Computed values

Crystal  Symmetry  measured  Functional  Remark  Calculated energy band gap [eV]
rock-salt zinc oxide  #225  ZnO (P63mc): band gap 3.2 eV (300 K)  HSE06@PBE  -  2.44
alpha-GeSe  Pnma  band gap 1.2 eV (optical)  HSE06@PBE  -  1.11
In3P2As  Cm  -  PBE+D3  doubtful: the gap is so narrow that the bands may be crossed or inverted  0.07
Ga4As3P  P-43m  Ga4As3P (alloy, F-43m): band gap 1.72 eV (film, photoluminescence)  GW (G0W0 from PBE)  -  1.21